First-principles data

## Na₂YLiI₅Br in P1, no. 1
DFT-PBEsol results
remark: doubtful
hole effective mass (harmonic mean over directions): 0.862 m0

## TiRu₂Sn in Fm-3m, no. 225, lattice fixed to that of ZrRu₂Sn
DFT-r2SCAN results
lowest zone-center optical phonon frequency (negative if imaginary): 173.3 1/cm

## ordered In₀.₅Al₀.₅P₀.₅As₀.₅ in Pmm2, no. 25
rMS-RPBEl results
volume per atom: 24.7 Å3/atom

## Hf₂TaC₂ in R-3m, no. 166
WC results
electronic DOS in a window of about ±0.2 eV centered on the Fermi energy: 0.668 states/eV per atom

## CrB-type TaB, under biaxial strain of +0.8% in the (001) plane
DFT-HSE06 results
volume per atom: 11.3 Å3/atom
observed: unstrained TaB (Cmcm): volume = 11.21 Å³/atom (diffraction)

## ZnHgTe2 in P3m1, +1.5% biaxial strain in the (11-20) plane
DFT-HSE06 results
volume per atom: 32.7 Å3/atom

## Cs₂CdS₂ in Ibam, no. 72, under biaxial strain of -0.8% in the (010) plane
DFT-HSE06 results
theoretical lowest direct bandgap: 3.408 eV

## CuInSn in P4₂/mmc, no. 131, lattice fixed to that of AuInSn
DFT-r2SCAN results
bulk resistivity at room temperature: 13.3 micro-ohm cm